crystal & symmetry & system & functional & volume [Å³/atom] & measured \\
\hline
BaCaSnAs$_{2}$ & Cmc2$_{1}$ & - & DFT-r2SCAN & 30.5 & - \\
V2WGe2 & P4/mbm & - & DFT-r2SCAN & 14.3 & - \\
TaTi$_{2}$O$_{6}$ & P312 & - & DFT-r2SCAN & 10.8 & - \\
Mg$_{4}$Sn$_{3}$S$_{7}$ & Imm2 & - & r²SCANh & 20.9 & - \\
MgPd$_{5}$Al$_{4}$ & P4/mmm & -3% (100) biaxial strain & OFR2 & 14.2 & - \\
TiRuNi$_{3}$Al$_{3}$ & Amm2 & uniaxially strained by +0.8% along [100] & SevenNet-l3i5 (machine-learned potential) & 12.9 & - \\
rock salt BaO & - & - & LAK & 22.0 & - \\
ZrCrPt$_{6}$ & P4/mmm & - & DFT-PBEsol & 15.2 & - \\
Hf$_{2}$CN$_{4}$ & P$\bar{3}$m1 & +3% (0001) biaxial strain & DFT-r2SCAN & 12.8 & - \\
Ti8AgPdZn2 & I4/mmm & - & PET-OMAD-S (machine-learned potential) & 15.9 & - \\
Pt7Al & Fm-3m & at 4 GPa & DFT-HSE06 & 14.7 & - \\
InGa4Al2Sb7 & R3m & -4.5% biaxial strain in the (0001) plane & DFT-PBEsol & 27.8 & - \\
ZnPbP2 & Aem2 & - & PET-OMat-S (machine-learned potential) & 24.6 & - \\
ZnWN$_{2}$ & P6$_{3}$/mmc & - & r²SCAN+SOC & 9.8 & - \\
HfTi$_{2}$C$_{2}$ & P6$_{3}$/mmc & - & MACE-MPA-0 (machine-learned potential) & 13.6 & - \\
wurtzite-kesterite Cu$_{2}$ZnSiS$_{4}$ & - & - & MACE-MPA-0 (machine-learned potential) & 18.5 & Cu2ZnSiS4 (Pmn21): volume = 18.26 Å³/atom (296 K, diffraction) \\